Calculations on cubic barium zirconium oxide [Pm-3m] ((110) biaxial strain, ε_∥ = +1.6%, ε_⊥ = 0) with GW (G₀W₀@LDA) yield a computed lowest direct bandgap of 4.858 eV. In experiments on unstrained BaZrO3 (cubic perovskite, Pm-3m), the smallest direct gap is 4.89 eV (UV-visible transmittance).
With HSE06 hybrid DFT, we obtain for Al3PSb2 [P3m1] a computed lowest direct bandgap of 0.988 eV.
Calculations on intermetallic LaTiAl4 [P6/mmm] (uniaxial strain ε = +3% along [11-20]) with r2SCAN+SOC yield an electronic density of states near the Fermi level (within about 0.2 eV) of 0.609 states/eV per atom, a total energy per atom referenced to zero strain of 7.922 meV atom⁻¹ and a uniaxial stress (tension positive) of 4.064 GPa.
With DFT (PBE), we obtain for the lanthanum lutetium aluminum oxide La2LuAlO6 [R3] a computed bandgap energy of 4.0 eV.
Calculations on ordered Rb0.5Li0.5S [P3m1] with DFT-LDA yield a reciprocal of the direction-averaged inverse hole effective mass of 0.904 m_0.
With SevenNet-0 (machine-learned potential), we obtain for the potassium tantalum bismuth sulfide K2TaBiS6 [P4/mmm] a V/N of 27 Å³/atom.
With DFT-LDA, we obtain for hexagonal Mg2Ni [P6222] ((10-10) in-plane biaxial strain of +1.2%) a computed bandgap energy of 0.0 eV.
With r2SCAN meta-GGA, we obtain for MgZn3Te4 [Amm2] (+1.5% biaxial strain in the (001) plane) a lattice parameter a of 4.445 Å, a unit-cell parameter b of 8.904 Å, a c of 12.21 Å, a calculated density of 5.026 g/cm³, an average nearest-neighbour interatomic distance of 2.676 Å and a shortest Zn–neighbor distance in the first coordination shell of 2.653 Å.
Calculations on As4P3Cl3 [Pc] ((001) in-plane biaxial strain of +0.75%) with PBE+D3 yield a reciprocal of the direction-averaged inverse hole effective mass of 1.337 m_0.
Calculations on intermetallic CuCo7 [P4/mmm] with DFT (PBE) yield a total magnetic moment per atom of 1.4 μB/atom.
Calculations on ordered Hf0.5Ti0.5O2 [P4/mmm] with r2SCAN meta-GGA yield an electron band mass of 2.02 m_0.
Calculations on the molybdenum indium selenide Mo4InSe8 [F-43m] with PET-OMat-S (machine-learned potential) yield a lowest zone-centre optic mode frequency (negative when imaginary) of 83.68 cm^-1.